Simulation summary

- hexagonal Mn6NiBi2 in P-62m, (10-10) in-plane biaxial strain of -3%: PBEsol V/N 16 A^3/atom
- tetragonal CoCuIn in I4mm, 8 GPa: BEEF-vdW V/N 14 A^3/atom
- trigonal Ni2RhAl3 in P3m1: r2SCAN V/N 13 A^3/atom
- hexagonal Rb2NbVS4 in P-6m2: TM V/N 20 A^3/atom
- hexagonal Y2Co6Al3B in P-6m2, under uniaxial strain of -3% in the [0001] direction: PBEsol V/N 13 A^3/atom
- cubic Mg2SnSe4 in Fd-3m, (001) in-plane biaxial strain of +1.6%: MS0 V/N 25 A^3/atom
- tetragonal Ti8N in P42/mnm: PBEsol V/N 15 A^3/atom
- BaPbSc4O8 in F-43m: HSE06 V/N 15 A^3/atom
- CuAl2O4 spinel, under uniaxial strain of +1% in the [111] direction: MACE-MPA-0 (machine-learned potential) V/N 10 A^3/atom; vs measured: unstrained CuAl2O4 (Fd-3m): volume 9.40 Å³/atom (diffraction)
- cubic Pd2MnGa in Fm-3m: SevenNet-0 (machine-learned potential) V/N 15 A^3/atom
- PtNi in Pmmn, -2% uniaxial strain along [001]: PBEsol V/N 13 A^3/atom
- Hg4SSe2Te in Pmm2, at 2 GPa: PBEsol V/N 28 A^3/atom